Simulation summary

GGA-PBEsol predicts that Ge2 Ni1 Ru1 (010) in Pmn21, orthorhombic (film 17.0 angstroms in thickness) has a work function of 4.45 eV. RPBE gives tetragonal PbWO4 (001) (film 11.6 angstroms in thickness) a calculated band gap of 2.71 eV. In the lab, bulk PbWO4 (I41/a) shows an optical gap of 3.8 eV (Urbach fit of room-temperature absorption edge). MACE-MPA-0 (machine-learned potential) predicts that the neutral oxygen vacancy (V(O)) (next to 2 Hf and 1 Sn) in ordered HfSn0.5Ge0.5O4 in Immm, orthorhombic (pure-element reservoirs, 36-atom supercell) has a formation energy of 4.78 eV. GGA-PBEsol predicts that B1 C1 Ti2 (100) in P21/m, monoclinic (film 13.1 angstroms in thickness) has a density of states within about 0.2 eV of the Fermi level of 0.290 states/eV per atom. PBE+D3(BJ) predicts that hexagonal close-packed Mg (10-10) (film 16.5 angstroms in thickness) (remark: doubtful: it includes the strain energy of another functional's geometry) has a surface energy of 0.86 J/m². When Mg (P63/mmc) is measured, the mean surface energy is 0.79 J/m². PW91 predicts that the (11-20) surface of InAlSe3 in R3c (13.3 Å film) (remark: doubtful: it includes the strain energy of another functional's geometry) has a surface energy of 0.29 J/m². PBE0 predicts that nitrogen incorporated on the carbon sublattice (N(C)) (site 2 of 2) in C1 Hf1 in P63mc, hexagonal (1 in every 16 substituted) has a calculated gap between filled and empty levels of 0.000 eV. GGA-PBE predicts that rutile WO2 (001) in P42/mnm, tetragonal (film 5.4 angstroms in thickness) has a work function of 3.84 eV. As measured, WO2 (P21/c) has a work function of 4.95 eV.